Calculated properties

PBEsol run on SbCoF6 (space group R-3) finished: net magnetization = 0.3 Bohr magnetons per atom
r²SCAN+D3(BJ)-ATM run on alpha-Sr2VO4, (100)-plane biaxial strain: +1.6% finished: net magnetization = 0.1 Bohr magnetons per atom
HSE03 run on Rh2Ni3 (space group Immm), -1.5% biaxial strain in the (100) plane, other dimensions held finished: net magnetization = 1.0 Bohr magnetons per atom
SCAN+rVV10 run on Ba2IrZnO6 (space group Fm-3m), +2% biaxial strain in the (001) plane, other dimensions held (remark: not the ground state) finished: net magnetization = 0.3 Bohr magnetons per atom
HSE06 run on Lu2 Mn3 Ni1 Sn4 (space group C222) finished: net magnetization = 1.3 Bohr magnetons per atom
r²SCAN-L run on L10 iron platinum (space group P4/mmm), under uniaxial strain of +3% in the [100] direction, other dimensions fixed finished: net magnetization = 1.7 Bohr magnetons per atom [experiment: unstrained FePt (P4/mmm): net moment 1.7 μB/atom]
HSE06 run on Co1 Li2 O4 Sn1 (space group P2/m) finished: net magnetization = 0.4 Bohr magnetons per atom
MS1 run on Mn1 O3 Sr2 (space group Immm), uniaxially strained by +0.5% along [010] finished: net magnetization = 0.5 Bohr magnetons per atom